Formula & Space group & Case & Functional & Remark & Result & lab value \\
\hline
HfPtGe & Pnma & +1.5% biaxial strain in the (010) plane & PBEsol & - & strain energy per atom 6.591 meV atom⁻¹; average in-plane stress (σ$_{xx}$ + σ$_{yy}$)/2 (tensile > 0) 4.086 GPa & - \\
WTiSSe$_3$ & C2/m, #12 & 0.5 GPa & r2SCAN+D3(BJ) & - & longest S–neighbour distance in the first coordination sphere 2.491 angstrom; relative volume change -1.185 % & - \\
cobalt aluminum silicide (Co$_3$Al$_3$Si) & R$\bar{3}$m, #166 & - & PET-OMat-S (machine-learned potential) & - & wavenumber of the lowest-lying optical phonon at the Brillouin zone centre (negative if imaginary) 104.5 cm^-1 & - \\
BeHg3SeTe3 & Amm2 & at 3 GPa & B3PW91 & - & calculated VBM–CBM gap 1.0 eV & - \\
Pd12In3Sn & P4/mmm & - & PBEsol & - & ΔE$_f$ -0.5 eV atom⁻¹ & - \\
hexagonal zirconium monoxide & P$\bar{6}$2m, #189 & 20 GPa & r2SCAN & - & relative volume change -7.725 % & - \\
iridium cobalt palladium silicide (Ir$_2$CoPdSi$_2$) & P3m1, #156 & -3% (0001) biaxial strain & HSEsol & - & magnetic moment per atom 0.3 μB per atom & - \\
C$_{18}$H$_{19}$Br$_2$FeN$_6$O$_3$S$_2$ & Cc, #9 & - & rVV10 & doubtful: the run may have ended in a false, metastable or unconverged electronic or spin state & magnetic moment per atom 0.1 μB per atom & - \\
plutonium trifluoride & P6$_3$/mmc, #194 & uniaxially strained by +2.4% along [11$\bar{2}$0], zero transverse strain & HSE06 & - & calculated VBM–CBM gap 3.7 eV & - \\
magnesium scandium sulfide thiospinel & - & uniaxially strained by +3% along [001] & PET-MAD-S 1.6 (machine-learned potential) & - & strain energy per atom 3.593 meV atom⁻¹; uniaxial tensile stress (negative in compression) 1.862 GPa & - \\
La$_2$PdHgSb$_2$O$_2$ & P$\bar{4}$m2, #115 & - & MACE-MPA-0 (machine-learned potential) & without LO-TO splitting & top zone-centre optical mode 357 cm^-1 & - \\
SmCo3B2 & P6/mmm & - & WC & - & magnetic moment per atom 0.8 μB per atom & saturation moment per atom = 0.02 μB \\
erbium palladium arsenide (ErPdAs) & F$\bar{4}$3m, #216 & - & PET-OMat-S (machine-learned potential) & - & volume 21 Å³ per atom & - \\
LaBi$_2$O$_4$Cl & P4/mmm, #123 & +0.5% (001) biaxial strain & r2SCAN & - & lattice constant a 3.976 angstrom; c 9.109 angstrom; D$_{calc}$ 7.570 g/cc; average nearest-neighbor distance 2.433 angstrom; minimum distance from Cl to its nearest neighbors 3.437 angstrom; longest Cl–neighbour distance in the first coordination sphere 3.976 angstrom & unstrained LaBi2O4Cl (P4/mmm): a = 3.955, c = 9.127 Å (X-ray and neutron powder diffraction) \\
Mg$_4$HgS$_4$Te & Cm, #8 & - & PBEsol & doubtful & directionally averaged hole effective mass (harmonic mean) 0.500 mₑ & - \\
Ta-Nb-Zn-Tl compound TaNbZn$_4$Tl$_2$ & P4/mmm, #123 & -1% (110) biaxial strain & r2SCAN & - & calculated VBM–CBM gap 0.0 eV & - \\